rhombohedral LuGaAl2O6 [R3, No. 146], -1.2% biaxial strain in the (10-10) plane
functional: DFT-PBEsol
calculated minimum direct band gap: 3.802 eV

trigonal magnesium tin nitride [P3m1, No. 156], -3% biaxial strain in the (0001) plane
functional: HSE03
calculated minimum direct band gap: 0.639 eV
measured: unstrained MgSnN2 (alloy, Fm-3m): band gap = 2.3 eV

rhombohedral aluminium oxide [R3m, No. 160]
functional: PBE0@PBE
calculated minimum direct band gap: 6.391 eV
measured: Al2O3 (R-3c): band gap = 8.8 eV

tetragonal lead zirconium oxide [I4/m, No. 87]
functional: DFT-PBE
calculated minimum direct band gap: 2.310 eV

cubic PbSrZrSnO6 [F-43m, No. 216]
functional: HSE06@PBE
calculated minimum direct band gap: 4.783 eV

monoclinic BaSnN2C2S2Cl2 [Pm, No. 6], -1.6% biaxial strain in the (001) plane
functional: DFT-PBE
calculated minimum direct band gap: 2.760 eV

orthorhombic tin(II) oxide [Pmn21, No. 31], +0.5% uniaxial strain along [001]
functional: PBE0@PBE
calculated minimum direct band gap: 3.207 eV
measured: unstrained SnO (P4/nmm): smallest direct gap = 2.27 eV

rhombohedral Li2TiMoO6 [R-3, No. 148], on the lattice of Li2HfMoO6
functional: PBEsol0
calculated minimum direct band gap: 3.636 eV